First-principles data

With DFT-PBEsol, we obtain for Pb3ZrTi2O9 in P4/mmm (under 1.5 GPa) a volume of 12.7 Å³/atom. Calculations on TiZr3S6Se2 in R-3m with vdW-DF2 yield an elastic constant C44 of 25.83 GPa, a Poisson's ratio (Hill average) of 0.246, a longitudinal speed of sound in a polycrystal of 4.497 km/s, a transverse speed of sound in a polycrystal of 2.609 km/s and an elastic Debye temperature of 294.2 K. With DFT-r2SCAN, we obtain for NiSeO3 (nickel selenite) in Pnma ((001)-plane biaxial strain: -4.5%, cell clamped out of plane) (remark: not the ground state) a net magnetic moment of 0.40 μB/atom. With DFT-r2SCAN, we obtain for Zr6CN4O in C2 a shortest distance from C to its first shell of neighbours of 2.232 Å and a longest distance from C to its first shell of neighbours of 2.283 Å. With r²SCAN+rVV10, we obtain for C18H12N4 in P-1 a mean electron effective mass of 1.65 m_e. With DFT-r2SCAN, we obtain for Ta3Rh in Cmcm an elastic Debye temperature of 298.4 K. With r²SCAN-L, we obtain for HgZn7S6Se2 in P3m1 a hole mass (harmonic mean over directions) of 0.619 m_e. Calculations on IrCo2PdGa4 in R-3m with DFT-PBEsol yield a net magnetic moment of 0.19 μB/atom. With DFT-PBEsol, we obtain for orthorhombic palladium monogermanide (under biaxial strain of -2.4% in the (001) plane) a volume of 15.5 Å³/atom. In the lab, unstrained PdGe (Pnma) shows a volume of 15.75 Å³/atom (diffraction). Calculations on BaPbSn2O6 in Pmm2 (under biaxial strain of -3% in the (010) plane) with DFT-r2SCAN yield a longest distance from Pb to its first shell of neighbours of 2.640 Å and a strain normal to the (010) plane of 2.090 %. Calculations on Ti4CoZn3 in P4/mmm with PBEsol+DMFT yield a largest lasting moment of a d shell in the paramagnet of 0.431 μB, a largest instantaneous moment of a d shell of 1.748 μB and a mass enhancement of the quasiparticles of 1.391. With DFT-r2SCAN, we obtain for InO (indium monoxide) in P41212 an elastic constant C13 of 57.59 GPa, an elastic constant C33 of 135.1 GPa, an elastic constant C44 of 22.35 GPa and a Poisson's ratio (Hill average) of 0.368. With DFT-PBEsol, we obtain for Ni5Sn in R32 (ferromagnetic) a volume of 11.8 Å³/atom. Calculations on Hf2CN4 in P-3m1 (under biaxial strain of +3% in the (0001) plane) with SCAN+rVV10 yield an energy relative to the unstrained cell of 20.09 meV/atom and a mean in-plane stress, positive in tension of 8.834 GPa. Calculations on COSe in R3m with HSE06+D3(BJ) yield an elastic constant C33 of 30.79 GPa, an elastic constant C44 of 2.43 GPa and a Poisson's ratio (Hill average) of 0.250. Calculations on In7GaSe4S4 in P3m1 (under uniaxial strain of -1.5% in the [0001] direction) with HSE06+D3 yield a lattice constant a of 3.915 Å, a lattice constant c of 33.23 Å, a density of 4.959 g/cm³, a mean distance to the nearest neighbour of 2.557 Å, a shortest distance from In to its first shell of neighbours of 2.523 Å and a longest distance from In to its first shell of neighbours of 2.790 Å. Calculations on paramontroseite vanadium dioxide (under uniaxial strain of +1% in the [001] direction) with DFT (LDA) yield a density of states within about 0.4 eV of the Fermi level of 0.608 states/eV per atom, a spin polarisation near the Fermi level of 65.23 % and a largest spin moment on one atom of 0.980 μB. With DFT (LDA), we obtain for CaV2O6 (calcium metavanadate) in C2/m a volume of 11.6 Å³/atom. Calculations on Cu4LiAl in C2/m (-1% uniaxial strain along [001]) with DFT-HSE06 yield a volume of 12.5 Å³/atom. Calculations on Ti4CoNi3Si4 in Pm (under uniaxial strain of -4.5% in the [010] direction) with mBEEF yield a density of states within about 0.4 eV of the Fermi level of 0.555 states/eV per atom. With DFT-r2SCAN, we obtain for HfZrNb6N8 in Fmmm a density of states within about 0.4 eV of the Fermi level of 0.425 states/eV per atom. Calculations on GaIn3N3As in P3m1 with DFT (LDA) yield a formation energy of -0.08 eV/atom. With r²SCAN+SOC, we obtain for Zr4Ta2SiC4 in C2/m a density of states within about 0.4 eV of the Fermi level of 0.314 states/eV per atom. Calculations on MgIn2Se2Te2 in C2 (under biaxial strain of -2.4% in the (001) plane) with DFT-PBEsol yield a computed band gap of 0.87 eV. With DFT-HSE06, we obtain for LaLuO3 (lanthanum lutetium oxide) in P3m1 a computed smallest direct gap of 5.948 eV. In experiments on LaLuO3 (perovskite, Pnma), the optical gap is 5.6 eV. With DFT-HSE06, we obtain for NbMo2O6 in P42/mnm a computed band gap of 0.00 eV. Calculations on TiZrV2Se8 in P2/m (under 1 GPa) with r²SCAN+D3(BJ) yield a net magnetic moment of 0.19 μB/atom. Calculations on K5PdAgO2 in P4/mmm (-1% uniaxial strain along [001]) with DFT-HSE06 yield a computed smallest direct gap of 1.052 eV, an energy relative to the unstrained cell of 0.603 meV/atom and a uniaxial stress, positive in tension of -0.601 GPa. With DFT (LDA), we obtain for CdGe2ZnO4 in Cmmm a volume of 11.8 Å³/atom. With DFT-r2SCAN, we obtain for NbCuCo in P63/mmc a formation energy of 0.04 eV/atom. Calculations on VFeGaC in P63mc with DFT-PBEsol yield a volume of 11.1 Å³/atom. Calculations on Fe4Pt3Ag2 in C2/m with DFT-PBEsol yield a density of states within about 0.2 eV of the Fermi level of 0.754 states/eV per atom, a spin polarisation near the Fermi level of -57.56 % and a largest spin moment on one atom of 2.888 μB.